Computed values

| Crystal | Space group | Case | measured | Method | Remark | Result |
|---|---|---|---|---|---|---|
| HfWC2 | R-3m | - | - | DFT-LDA | - | lowest optical phonon frequency at Γ (imaginary shown as negative) 103.3 cm-1 |
| Mg5In | R32 | - | - | PET-OMAD-S (machine-learned potential) | - | heat of formation -0.06 eV/atom |
| MgS | P6_3mc | - | MgS (Fm-3m): volume 17.61 Å³/atom (diffraction) | LAK | - | volume 22.7 Å3/atom |
| Sr2HfNbO6 | P4/mmm | - | - | LAK | - | computed bandgap 0.00 eV |
| MgPb | P6_3/mmc | - | - | EAM (force field) | - | volume 29.8 Å3/atom |
| Pb2CoZnS4 | P4/mmm | at 1 GPa | - | DFT (PBEsol) | - | volume 23.6 Å3/atom |
| Al4Sb2AsP | P-42m | - | - | DFT (PBE) | - | K_0 60 GPa |
| NbPtS2Se2 | P3m1 | - | - | r2SCAN+D3(BJ) | - | computed bandgap 0.00 eV |
| TiSiO4 | P-6m2 | uniaxial strain ε = +1% along [1-100] | - | rigid-ion Morse (force field) | without LO-TO splitting | ω_max(Γ) 1061 cm-1 |
| ordered MoS1.25Se0.75 | P3m1 | - | - | PBE+D3(BJ) | - | directionally averaged hole effective mass (harmonic mean) 0.936 m0 |
| Ni6BSi2 | P-62m | - | volume 10.38 Å³/atom (diffraction) | DFT (PBEsol) | - | volume 10.0 Å3/atom |
| In2Al2SbPAs2 | P1 | - | - | DFT (PBE) | - | volume 27.0 Å3/atom |
| Li3LaPSb | P3m1 | - | - | DFT-LDA | - | directionally averaged hole effective mass (harmonic mean) 0.306 m0 |
| V3O2F4 | Pmn2_1 | in the unit cell of Mn3O2F4 | - | DFT (PBE) | - | mean distance to the closest neighbouring atom 1.982 Å; mean distance d_avg of the 6 nearest atoms from the V site 2.059 Å |
| β-TaRu | - | - | volume 16.19 Å³/atom (diffraction) | DFT (PBEsol) | - | volume 15.5 Å3/atom |
| Ba2TiTaO6 | P4/mmm | ε_biax = -0.75% in the (001) plane | - | MACE-MPA-0 (machine-learned potential) | - | strain energy E_s 1.538 meV/atom; mean in-plane normal stress in the tension-positive convention -2.412 GPa |
| NiAs-type MoN | P6_3/mmc | ε_biax = -1.6% in the (10-10) plane | unstrained MoN (hexagonal): density 9.18 g/cm³ (theoretical (full) density) | DFT (PBEsol) | - | cell length c 5.560 Å; density 9.511 g/cm³; mean distance to the closest neighbouring atom 2.141 Å; minimum distance from Mo to its nearest neighbors 2.141 Å; maximum distance from Mo to its first-shell neighbors 2.146 Å; relative change in the (10-10) interplanar spacing 1.223 % |
| Sn2GeSiO8 | I-4 | ε_biax = +1.6% in the (110) plane | - | DFT (PBE) | - | computed E_g (direct) 1.546 eV |
| ordered Mg0.75Zn0.25O | Cmmm | uniaxial strain ε = -2.4% along [010] | - | DFT (PBE) | doubtful | directionally averaged hole effective mass (harmonic mean) 1.311 m0 |
| Pd2TiNiGe2 | P-6m2 | - | - | DFT (PBEsol) | - | density 9.062 g/cm³; mean distance to the closest neighbouring atom 2.541 Å; length of lattice vector a 4.299 Å; cell length c 5.321 Å; mean distance d_avg of the 3 nearest atoms from the Ti site 2.482 Å |
| CuAu-type In0.5Ga0.5P | - | ε_biax = +3% in the (001) plane | - | GFN1-xTB (tight binding) | - | volume 24.7 Å3/atom |
| CoIrNiAl | Pmmm | - | - | DFT (PBE) | doubtful: it includes the strain energy of another functional's geometry | heat of formation -0.31 eV/atom |
| TaMoS4 | Cm | ε_biax = +0.75% in the (100) plane | - | PBE+D3(BJ) | - | density of electronic states g(E) within roughly 0.2 eV on either side of the Fermi level 0.439 states/eV per atom; strain energy E_s 1.528 meV/atom; mean in-plane normal stress in the tension-positive convention 1.938 GPa |
| Sc2AlP3 | P-6m2 | at 10 GPa | - | r2SCAN meta-GGA | - | length of lattice vector a 3.571 Å; cell length c 9.148 Å; density 3.448 g/cm³; mean distance to the closest neighbouring atom 2.550 Å; minimum distance from Al to its nearest neighbors 2.510 Å; maximum distance from Al to its first-shell neighbors 2.510 Å |